Crystal	Symmetry	Theory	Remark	Result	expt.
NdVO4	I41/amd	r2SCAN+D4	-	ω_max(Γ) with LO-TO splitting 960 cm⁻¹	-
CdO	Fm-3m	r2SCANh	-	zone-centre transverse optical phonon frequency 267 cm⁻¹	zone-centre TO phonon 270 cm⁻¹ (cubic)
Cr5Ge3	I4/mcm	SCAN	-	cell length a 9.635 Å; unit-cell edge length c 4.907 Å	a = 9.41, c = 4.78 Å (tetragonal)
SmAlO3	Pnma	PBEsol	-	elastic modulus C33 384 GPa; elastic modulus C44 140 GPa; elastic modulus C66 144 GPa	-
LaAl	Cmcm	B3LYP	-	E_f -0.53 eV per atom	-
cubic perovskite CsCaCl3	Pm-3m	vdW-DF-cx	-	E_f -2.49 eV per atom	-
Co2SiO4	Pnma	PBEsol	in its own antiferromagnetic order	net spin moment 0.00 Bohr magnetons per atom	-
MoPt2-type VPt2	-	MS2	-	E_f -0.63 eV per atom	formation enthalpy -111.6 kJ/mol (direct synthesis calorimetry at 1473 K)
WCl6	R-3	B3LYP	it relaxed far from the starting structure	computed smallest direct gap 3.48 eV	-
TbMnO3	Pnma	vdW-DF3-opt2	in its own antiferromagnetic order; 4f moments left out	net spin moment 0.00 Bohr magnetons per atom	-
(NH4)6Sb4(SO4)3F12	P3	RPBE	it relaxed far from the starting structure	E_f -1.13 eV per atom	-
C40 VSi2	-	vdW-DF-cx	-	cell volume per atom 12.6 A^3/atom	volume 12.82 Å³/atom (diffraction)